Simulation summary

Pt3Cd3Sn2 [Pmm2], +2% biaxial strain in the (001) plane
functional: PBE
a: 3.498 Å
b-axis length: 8.382 Å
c-axis lattice parameter: 5.850 Å
mass density: 11.23 g/cc
mean nearest-neighbour distance: 2.748 Å
d_min(Pt–first shell): 2.650 Å

cubic ordered PbSe₀.₇₅S₀.₂₅ [Pm-3m]
functional: PBE
volume per atom: 29 Å³/atom

rutile germanium dioxide
functional: PBEsol
energy relative to the C2/c phase: -126.4 meV/atom

NaCl-type tin selenide
functional: PBEsol
a: 5.942 Å
mass density: 6.259 g/cc
mean nearest-neighbour distance: 2.971 Å
d_min(Sn–first shell): 2.971 Å
longest Sn bond length in the first coordination shell: 2.971 Å
expt.: a = 6.02 Å (cF8); SnSe (orthorhombic, Pnma): density = 6.18 g/cm³

orthorhombic GaAgOSe [Pmm2]
functional: PBE+D3(BJ)
E_form: -0.4 eV per atom

RhCoAl2 [P4/mmm]
functional: LAK
remark: doubtful: it includes the strain energy of another functional's geometry
E_form: -0.7 eV per atom

hexagonal La₂Ge [P6₃/mmc], in the Ca₂Ge lattice
functional: PBEsol
density of states within about 0.2 eV of the Fermi energy: 1.169 states/eV per atom

rhombohedral LuGa₃O₆ [R3]
functional: PBE0@PBE
calculated minimum vertical band gap: 5.250 eV

PtSnTe₄, ultrathin sheet, under an in-plane biaxial strain of +3.6%
functional: PBEsol
ΔE vs. the undeformed cell: 23.40 meV/atom
mean in-plane 2D stress (positive = tensile): 2.145 N/m

rhombohedral ordered Sn₀.₂₅Ge₀.₇₅O₂ [R-3]
functional: TPSS
electron effective mass: 0.16 m_e

tetragonal Ta₂NaLaO₇ [I-4m2]
functional: PBE
E_form: -2.9 eV per atom

Sc5Al2N7 [R-3m], on the lattice of Sc5Ga2N7
functional: PBE
calculated band gap: 0.3 eV

tetragonal TaRbCs₂Se₈ [I-42m]
functional: LDA
lowest zone-center optical phonon frequency (negative if imaginary): 12.27 cm-1

tetragonal CoIrSi₄ [P4/mmm]
functional: r²SCAN
volume per atom: 14 Å³/atom

W3MoS3Se5 [Cm], +1.6% biaxial strain in the (100) plane, other dimensions held
functional: PET-OMAD-S+D3(BJ) (machine-learned potential)
ΔE vs. the undeformed cell: 7.877 meV/atom
average in-plane normal stress (+ tensile, − compressive): 4.275 GPa

chalcopyrite magnesium silicon arsenide
functional: r²SCAN
calculated band gap: 1.5 eV
expt.: band gap = 1.83 eV

cubic PZT 50/50 [Fm-3m], 2.5 GPa
functional: GLLB-SC
calculated minimum vertical band gap: 4.267 eV

GeSc₂S₂Te₂, ultrathin sheet, under an in-plane biaxial strain of -1%
functional: SevenNet-0 (machine-learned potential)
ΔE vs. the undeformed cell: 1.494 meV/atom
mean in-plane 2D stress (positive = tensile): -1.266 N/m

trigonal Mn₃ZnTe₄ [P-3m1]
functional: PET-OMat-S (machine-learned potential)
remark: without LO-TO splitting
highest phonon wavenumber at q = 0 (without LO–TO splitting): 152 cm-1

monoclinic ordered Co₂Si₀.₇₅Ge₀.₂₅ [Pm], NM calculation
functional: PBE
density of states within about 0.4 eV of the Fermi energy: 1.017 states/eV per atom

tungsten
functional: SCAN
density of states within about 0.2 eV of the Fermi energy: 0.404 states/eV per atom
average v_F: 8.775 10⁵ m/s

In3GaAlAs5 [Cm]
functional: PBEsol
remark: doubtful: it includes the strain energy of another functional's geometry
E_form: -0.2 eV per atom

hexagonal ReNbS₂Se₂ [P-6m2]
functional: r2SCAN+rVV10
density of states within about 0.2 eV of the Fermi energy: 0.569 states/eV per atom
DOS spin polarization near E_F: 29.53 %
maximum atom-resolved spin moment: 0.564 μ_B

trigonal ordered MoSe₁.₅Te₀.₅ [P3m1], biaxially strained by -0.75% in the (0001) plane
functional: PBE+D3(BJ)
volume per atom: 21 Å³/atom

gamma-TiH [P42/mmc]
functional: PBE
density of states within about 0.2 eV of the Fermi energy: 0.583 states/eV per atom
average v_F: 2.431 10⁵ m/s

monoclinic Ti₂NbMoO₈ [C2/m], biaxially strained by -3% in the (010) plane
functional: PBEsol
longest O bond length in the first coordination shell: 2.032 Å
strain component in the direction normal to (010): 3.408 %

rhombohedral BiTiSc₂O₆ [R3]
functional: SevenNet-0 (machine-learned potential)
elastic modulus C44: 49.16 GPa
isotropic Poisson ratio (VRH): 0.342
speed of sound (longitudinal, polycrystalline): 5.785 km s⁻¹
speed of sound (shear waves, polycrystal): 2.835 km s⁻¹
Debye temperature derived from elastic moduli: 405.6 K

tetragonal Hf₂ScNaO₆ [I-42m], 8 GPa
functional: GLLB-SC
harmonic average of the effective mass of holes over crystal directions: 1.234 m_e

wurtzite magnesium telluride
functional: PBE
remark: without LO-TO splitting
highest phonon wavenumber at q = 0 (without LO–TO splitting): 254 cm-1

trigonal zirconium ditelluride [P-3m1], 4 GPa
functional: PBE+D3(BJ)
remark: without LO-TO splitting
highest phonon wavenumber at q = 0 (without LO–TO splitting): 244 cm-1

WNbS₄, ultrathin sheet, under an in-plane biaxial strain of +3.6%
functional: RPBE
electron work function: 5.9 eV

hexagonal BiAgAu₂ [P-6m2]
functional: PBE+D3(BJ)
E_form: 0.1 eV per atom